Calculated properties

As1 Bi3 Ga4 in I4̄2m, No. 121 / DFT-LDA / cell volume per atom: 28.3 Å³ per atom
scandium tin telluride ScSnTe in P4/nmm, No. 129, -1% biaxial strain parallel to (001) / HSE (remark: without LO-TO splitting) / highest Γ-point phonon frequency: 199 1/cm
aluminum phosphide AlP₂ in P6/mmm, No. 191 / HISS (remark: doubtful: the k-mesh, or the interpolation on it, may be too coarse) / density of electronic states g(E) within roughly 0.2 eV on either side of the Fermi level: 0.309 states/eV per atom
Y-Cu-In compound YCuIn in C2/m, No. 12 / MACE-MPA-0 (machine-learned potential) / cell volume per atom: 21.8 Å³ per atom
iron nitride FeN₄ in P1̄, No. 2, -3% biaxial strain parallel to (001) / GGA-PBEsol (remark: without LO-TO splitting) / highest Γ-point phonon frequency: 1261 1/cm
Pt-Co-Al compound Pt₂CoAl in P4/mmm, No. 123 / GGA-PBEsol / net spin moment: 0.44 μB/atom
rock-salt CaO in Fm-3m, +4.5% shear strain between [110] and [001] / HSE / computed energy band gap: 5.17 eV; vs measured: unstrained CaO (Fm-3m): band gap 7.0 eV
Sc-Cu compound ScCu₅ in P6/mmm, No. 191 / HSE / minimum optical phonon frequency ω_min at the Γ point (imaginary modes negative): 41.08 1/cm
Mn-Co-Pb compound MnCo₂Pb₃ in Cmmm, No. 65, with the lattice vectors of MnCo₂Sn₃ / GGA-PBEsol / minimum optical phonon frequency ω_min at the Γ point (imaginary modes negative): 62.44 1/cm
La4 S1 Se3 in Pm3̄m, No. 221 / PET-OMAD-S (machine-learned potential) / polycrystalline longitudinal sound velocity: 3.896 km s⁻¹ / v_t (polycrystal): 1.655 km s⁻¹ / θ_D from the mean sound velocity: 186.2 K
Cl5 F3 Ni2 in Cm, No. 8 / r²SCAN (remark: not the ground state; doubtful) / minimum optical phonon frequency ω_min at the Γ point (imaginary modes negative): -319.9 1/cm
Au1 Cl2 I1 Na1 Rb3 in Pm, No. 6, sheared by +2.25% between the [100] and [010] axes / MVS / computed energy band gap: 2.96 eV
Al6 As1 P5 in P3m1, No. 156, under an applied pressure of 0.5 GPa / GGA-PBEsol / minimum optical phonon frequency ω_min at the Γ point (imaginary modes negative): 54.63 1/cm / average lattice thermal conductivity at 300 K: 44.31 W/(m K) / phonon thermal conductivity κ_ph in the plane normal to c at 300 K: 53.27 W/(m K) / average lattice thermal conductivity of the isotopically pure crystal at 300 K: 44.31 W/(m K)
Zr2CSb in R-3m / WC / density of electronic states g(E) within roughly 0.2 eV on either side of the Fermi level: 0.585 states/eV per atom / average v_F: 4.868 10⁵ m/s
mercury indium selenide HgIn₂Se₄ in P4̄2m, No. 111 / r²SCAN / formation energy from the elements: -0.59 eV per atom
Ag1 C1 N1 O1 in P2₁/m, No. 11 / HSE06+D3 (remark: without LO-TO splitting) / highest Γ-point phonon frequency: 2305 1/cm; vs measured: highest zone-centre phonon 2152 cm⁻¹ (powder, FT-IR absorption)
Nb-Fe compound NbFe₄ in I4/mmm, No. 139 / r²SCAN / net spin moment: 1.78 μB/atom
PO2 in Im-3 / r²SCAN+D3(BJ) / minimum optical phonon frequency ω_min at the Γ point (imaginary modes negative): 66.72 1/cm
Be1 C4 Hg1 N4 S4 in I4̄, No. 82 / r²SCAN / static relative permittivity: 5.2
Ba1 F1 Na1 S1 in P4/nmm, No. 129, under uniaxial strain of +1.2% in the [001] direction / GGA-PBEsol (remark: without LO-TO splitting) / highest Γ-point phonon frequency: 318 1/cm
Li2 P1 Pb2 Sb1 in R3m, No. 160 / SevenNet-0 (machine-learned potential) / elastic modulus C44: 0.96 GPa / ν_VRH: 0.446
Cd2 Hg2 Se3 Te1 in Pm, No. 6 / r²SCAN / cell volume per atom: 30.7 Å³ per atom
Ba-Mg compound BaMg in Cmcm, No. 63 / r²SCAN+SOC (remark: doubtful: it relaxed to a cell whose proportions differ from the given one's by over 8%) / cell volume per atom: 44.5 Å³ per atom
As1 In2 N1 in P3m1, No. 156 / DFT-LDA / density of electronic states g(E) within roughly 0.4 eV on either side of the Fermi level: 0.148 states/eV per atom